* orthorhombic Ag2S3 [Fdd2, no. 43]: PBEsol volume 22.3 Å³ per atom
* W4Se5Te3 [P3m1], +1% biaxial strain in the (0001) plane: LDA volume 21.4 Å³ per atom
* monoclinic C2TaTi5 [Pm, no. 6]: PBEsol volume 14.3 Å³ per atom
* tetragonal FHg [I4/mmm, no. 139], under 1.5 GPa: optPBE-vdW volume 19.0 Å³ per atom; vs measured: FHg (I4/mmm) at ambient pressure: volume = 18.25 Å³/atom (diffraction)
* tetragonal Se3Sn [P4/nmm, no. 129]: r2SCAN-L (remark: doubtful: it relaxed to a cell whose proportions differ from the given one's by over 8%) volume 26.5 Å³ per atom
* orthorhombic N2Sc4Te3 [Pnma, no. 62], -1.5% axial strain in the [100] direction: HSE06 volume 22.4 Å³ per atom
* trigonal Pd3Pt2Si4 [P3m1, no. 156], under 2.5 GPa: PET-OMat-S (machine-learned potential) volume 16.1 Å³ per atom
* rhombohedral LaS2Tl [R-3m, no. 166]: r2SCAN volume 29.3 Å³ per atom